Calculated properties

L21 Co2MnGa | DFT-LDA | magnetization M: 1.0 μB/atom; vs observed: saturation moment per atom = 0.975 μB (L2_1 full Heusler, single crystal, 50 K, vibrating sample magnetometry)
Li4VH4 (I4/m) | GGA-PBEsol (remark: not the ground state) | magnetization M: 0.3 μB/atom
VNbO4 (P21/c), spins ferromagnetic | r²SCAN | magnetization M: 0.3 μB/atom
beta-copper(II) diphosphate | GGA-PBE | magnetization M: 0.0 μB/atom
CoMgTi4O8 (F-43m) | HSE03 (remark: doubtful) | magnetization M: 0.1 μB/atom
CoBr2 (cobaltous bromide), sheet, uniaxial strain of +0.8% parallel to the shortest primitive vector | GGA-PBEsol | magnetization M: 1.0 μB/atom
Ti4Cu5Ni (P4/mmm) | GGA-PBEsol (remark: doubtful) | magnetization M: 0.3 μB/atom
LaFe3O6 (P3m1) | HSE (remark: not the ground state) | magnetization M: 1.5 μB/atom
MoMn (Cmmm), -0.5% uniaxial strain along [100] | GGA-PBEsol | magnetization M: 0.7 μB/atom
Ce2CoZrO6 (Fm-3m) | HSE | magnetization M: 0.3 μB/atom
Cr2OSeI2 (Pmm2), on the lattice of Cr2OSI2 | GGA-PBEsol | magnetization M: 1.0 μB/atom
CuFeVO4 (C2221) | r²SCAN | magnetization M: 0.0 μB/atom
VSnAs2Cl2 (P2/m), pressurized to 2 GPa | r²SCAN | magnetization M: 0.2 μB/atom
Ba2GdTl10In (Immm) | PBE+U | magnetization M: 0.0 μB/atom
Fe2Pt3Ni3 (P4mm) | LAK | magnetization M: 1.3 μB/atom
FePtPdNi (Pmmm), +1% [001] uniaxial strain | optB86b-vdW | magnetization M: 1.2 μB/atom
VSiC2 (P3m1), lattice fixed to that of NbSiC2 | GGA-PBE | magnetization M: 0.1 μB/atom
Cs2FeS2O8 (R-3m) | r²SCAN | magnetization M: 0.0 μB/atom
FeGeSi (Ima2), [001]–[100] shear strain: +3.6% | GGA-PBE | magnetization M: 0.3 μB/atom
KLaCrO3 (C2), +0.8% biaxial strain in the (001) plane | GGA-PBEsol | magnetization M: 0.0 μB/atom
β-manganese(IV) oxide (P42/mnm), -1.5% biaxial (001) strain at constant perpendicular cell length | HSE | magnetization M: 0.0 μB/atom
La2CrO4 (I4/mmm) | GGA-PBEsol | magnetization M: 0.3 μB/atom
Fe4Co5Ni (P4/mmm) | revTPSS | magnetization M: 2.1 μB/atom
CoPd2Pt (P2/m), lattice fixed to that of CoPd2Ni | r²SCAN | magnetization M: 0.7 μB/atom